formula; symmetry; case; method; remark; result; observed
2-MnP4; P-1; -1% biaxial strain in the (010) plane; PBEsol; -; "strain energy E_s 3.773 meV per atom; direction-averaged in-plane stress σ_ip (positive for tension) -4.357 GPa"; -
C4Hf2NbV; Cmmm, No. 65; -; r2SCAN; -; formation energy from the elements -0.8 eV atom⁻¹; -
Sc2InAl2N5; R-3m; at 12 GPa; PBEsol; -; "lowest optical phonon frequency at Γ (imaginary shown as negative) 109.5 cm-1; mean κ_lat (T = 300 K) 19.95 W/m·K; lattice thermal conductivity perpendicular to the c axis at 300 K 23.32 W/m·K; c-axis κ_lat at 300 K 13.22 W/m·K; mean κ_lat of the monoisotopic crystal at T = 300 K 19.97 W/m·K"; -
AsCu3S4; P-43m, No. 215; under biaxial strain of +0.8% in the (001) plane; PET-OMAD-S (machine-learned potential); -; average volume per atom 18 Å^3/atom; unstrained AsCu3S4 (Pmn21): volume = 18.27 Å³/atom (diffraction)
AgCuSi2Y; I-4m2, No. 119; -; r2SCAN; -; intrinsic resistivity at 300 K 11 μΩ·cm; -
Sr2YScAg2Se6; Cm; -; HSE06; -; calculated min. direct gap 1.405 eV; -
AsAuK2; Cmcm, No. 63; -; r2SCAN; doubtful; hole conductivity effective mass (directional harmonic mean) 1.477 m₀; -
Al2B2GaP5; Cm, No. 8; uniaxially strained by +1.5% along [010]; HSE06; -; calculated band-gap energy 1.3 eV; -
BMgPtRh2; P4/mmm, No. 123; -; SevenNet-l3i5 (machine-learned potential); -; bulk modulus B_0 188 GPa; -
AlMg3Rh4; P4/mmm, No. 123; -; BLYP; -; electronic density of states near the Fermi level (within about 0.2 eV) 0.421 states/eV per atom; -
CsCdBiBr6; P312; -; r2SCAN+D3(BJ); doubtful; hole conductivity effective mass (directional harmonic mean) 8.108 m₀; -
GeSi7; Pm, No. 6; -; MS-B86bl; -; average volume per atom 21 Å^3/atom; -
Al2Bi4SnZn; I-42m, No. 121; -; PET-OMAD-S (machine-learned potential); -; formation energy from the elements 0.1 eV atom⁻¹; -
FeGa5Hf; P4/mmm, No. 123; -; PBEsol; -; lowest optical phonon frequency at Γ (imaginary shown as negative) 98.90 cm-1; -
CSc2Sn; R-3m, No. 166; -; HSE06; doubtful: it includes the strain energy of another functional's geometry; formation energy from the elements -0.8 eV atom⁻¹; -
C2CrMoTaV; P4mm, No. 99; uniaxially strained by +1% along [110]; PBEsol; -; average volume per atom 11 Å^3/atom; -
scandium(III) sulfide; R-3c, No. 167; -; r2SCAN; without LO-TO splitting; highest optical phonon frequency at Γ 350 cm-1; -
Al2Cu3Zn; P4/mmm, No. 123; -; r2SCAN; -; ρλ figure of merit for c-axis transport 13.74 10⁻¹⁶ Ω m²; -
LaAlSn; P-6m2; -; PET-OMat-S (machine-learned potential); -; lowest optical phonon frequency at Γ (imaginary shown as negative) -36.18 cm-1; -
AuB4Ba2Ir2Rh; C222, No. 21; -; HSE06; -; average volume per atom 18 Å^3/atom; -
Hf3MoSe5Te3; P3m1, No. 156; -; LDA; -; electronic density of states near the Fermi level (within about 0.4 eV) 0.399 states/eV per atom; -
HfO6SnZn2; P21/c, No. 14; -; r2SCAN+D3(BJ); doubtful; hole conductivity effective mass (directional harmonic mean) 1.524 m₀; -
Fe2HgY3; P4/mmm, No. 123; -; PET-OMat-S (machine-learned potential); not the ground state; lowest optical phonon frequency at Γ (imaginary shown as negative) 46.38 cm-1; -
AlC2GaTi6; Fm-3m, No. 225; -; HSE06; doubtful: it includes the strain energy of another functional's geometry; mixing enthalpy with respect to Pm-3m Ti3AlC and Pm-3m Ti3GaC 0.309 meV per atom; -
vanadium disilicide; Fddd, No. 70; -; PBEsol; -; average volume per atom 12 Å^3/atom; VSi2 (P6422): volume = 12.82 Å³/atom (diffraction)
BGa3In2Sb6; Pmm2, No. 25; -; PBEsol; -; electronic density of states near the Fermi level (within about 0.4 eV) 0.101 states/eV per atom; -
Ni6SeTe3; R3, No. 146; -; PBEsol; -; "second-order elastic constant C33 183.6 GPa; second-order elastic constant C44 43.15 GPa; Voigt-Reuss-Hill Poisson ratio ν_VRH 0.320; v_L (polycrystal) 4.580 km s⁻¹; transverse acoustic velocity v_T in polycrystalline form 2.358 km s⁻¹; Debye temperature Θ_D from the average sound velocity 309.3 K"; -
xenon; P63/mmc, No. 194; at a pressure of 3 GPa; r2SCAN+D3(BJ); -; average volume per atom 44 Å^3/atom; -
Ni6SiSb; P4/mmm; -; vdW-DF-C09; doubtful: it includes the strain energy of another functional's geometry; formation energy from the elements -0.3 eV atom⁻¹; -
SnGe4Si; Imm2; -; LDA; -; formation energy from the elements 0.1 eV atom⁻¹; -
Ca2AuO2I; R-3m; -; HSE06; -; calculated min. direct gap 3.982 eV; -
Al2GaN6Sc3; P3m1, No. 156; -; PET-MAD-S 1.6 (machine-learned potential); without LO-TO splitting; highest optical phonon frequency at Γ 799 cm-1; -